SiBr2Cl [C2/m, #12], at 0.5 GPa by r2SCAN+D3(BJ) -> lowest optical phonon at the zone centre (negative if imaginary) 26.01 cm⁻¹
Al2B3N5 [Imm2, #44], (001) biaxial strain, ε = +2% by PBEsol -> lowest optical phonon at the zone centre (negative if imaginary) 251.4 cm⁻¹, mean lattice thermal conductivity at 300 K 77.64 W/(m K), mean lattice thermal conductivity at 300 K with a single isotope of each element 80.09 W/(m K)
MnNi5 [Cmmm, #65] by PBEsol (remark: without LO-TO splitting) -> highest zone-center phonon 292 cm⁻¹
LaScCu2Ga2 [P-3m1], at 3 GPa by r2SCAN -> density of states within about 0.2 eV of the Fermi level 0.481 states/eV per atom
ScCuOTe [P4/nmm, #129] by PBEsol -> bulk modulus 91 GPa
CuAlI4 [I-4, #82] by N12 (remark: doubtful: it relaxed to a cell whose proportions differ from the given one's by over 8%) -> theoretical band gap 2.9 eV
BaPtSb [P-6m2, #187] by HSE06 -> theoretical band gap 0.0 eV; vs expt.: band gap 0 eV (a metal, no gap)
Mo4GaC2As [P-6m2], on the lattice of V4GaC2As by HSE06 -> theoretical band gap 0.0 eV
KLi2Sb [R-3m, #166] by PBEsol -> bulk modulus 18 GPa
CdPdAu6 [I4/mmm, #139], at 2 GPa by r2SCAN (remark: doubtful) -> density of states within about 0.2 eV of the Fermi level 0.287 states/eV per atom
TiCu2Si [P4/mmm, #123] by SevenNet-l3i5 (machine-learned potential) -> volume 13 Å³ per atom
ZrTaPt [P4/nmm, #129] by MS1 -> volume 19 Å³ per atom
MnSi2 [P6222, #180] by r2SCAN+rVV10 -> theoretical band gap 0.0 eV
Al2AsP [C222, #21] by HSE06 -> theoretical band gap 2.1 eV
CuAuMg6Zn4 [Imm2, #44] by optB86b-vdW (remark: doubtful: it includes the strain energy of another functional's geometry) -> energy of mixing from AuMg3Zn2 and CuMg3Zn2 in the Amm2 structure 6.088 meV/atom
Ca2SiSe4 [Ama2] by LDA -> electron effective mass 0.50 electron masses
Ti2Bi [I4/mmm] by rMS-RPBEl -> formation energy -0.2 eV per atom
VMoSi2C4 [P3m1, #156] by r2SCAN-L -> volume 11 Å³ per atom
MgAl2O4 spinel by PBEsol -> lowest optical phonon at the zone centre (negative if imaginary) 254.3 cm⁻¹, mean lattice thermal conductivity at 300 K 34.22 W/(m K), mean lattice thermal conductivity at 300 K with a single isotope of each element 34.64 W/(m K); vs expt.: thermal conductivity 15 W/(m K) (ceramic)
IrPd [P-6m2, #187] by PET-OMat-S (machine-learned potential) -> lowest optical phonon at the zone centre (negative if imaginary) 96.76 cm⁻¹
MgY2ScP [P4/mmm, #123] by SCAN+rVV10 -> volume 28 Å³ per atom
In2As2STe5 [R3m, #160] by r2SCAN+rVV10 -> lowest optical phonon at the zone centre (negative if imaginary) 13.17 cm⁻¹
Pd3O8 [R-3] by PBEsol -> volume 11 Å³ per atom
Pb2BeSSe2 [Imm2] by TM -> volume 23 Å³ per atom